formula & symmetry & method & cell volume per atom [Å^3/atom] & measured \\
\hline
ordered Mo$_{0.5}$W$_{0.5}$TlO$_{4}$ & Immm, no. 71 & MACE-MPA-0 (machine-learned potential) & 13.8 & - \\
InCs$_{3}$Br$_{4}$ & I4/mmm, no. 139 & r2SCAN-L & 45.0 & - \\
AlNiCa & Pbcm, no. 57 & PBEsol & 18.7 & - \\
Co4AsP3S4 & Cm & r²SCAN & 13.7 & - \\
BiPd$_{7}$Te$_{2}$ & I4/mmm, no. 139 & r²SCAN & 19.0 & - \\
CoAuS$_{2}$ & R$\bar{3}$m, no. 166 & SevenNet-0 (machine-learned potential) & 17.7 & - \\
La$_{4}$As$_{3}$N & Pm$\bar{3}$m, no. 221 & PBEsol & 26.3 & - \\
H4MnS2Cl2 & C2/m & rev-vdW-DF2 & 16.4 & - \\
Au & R$\bar{3}$m, no. 166 & r²SCAN & 17.6 & Au (Fm-3m): volume = 16.88 Å³/atom (293 K, diffraction) \\
Pt$_{3}$NbS$_{8}$ & P$\bar{3}$m1, no. 164 & r2SCAN+D3(BJ) & 19.5 & - \\
PbGe$_{3}$ & I$\bar{4}$2d, no. 122 & r²SCAN & 26.9 & - \\
NbW$_{2}$Ge$_{2}$Si$_{4}$ & Fmm2, no. 42 & SevenNet-0 (machine-learned potential) & 14.7 & - \\